Benchmark for C7H6N4S3 (P-1)

Volume. Calculations give 12.46 Å³/atom with HSE06+D3 and 12.1 Å³/atom with PET-MAD-S 1.6+D3(BJ) (machine-learned potential). Experiment gives 12.04 Å³/atom (100 K, diffraction).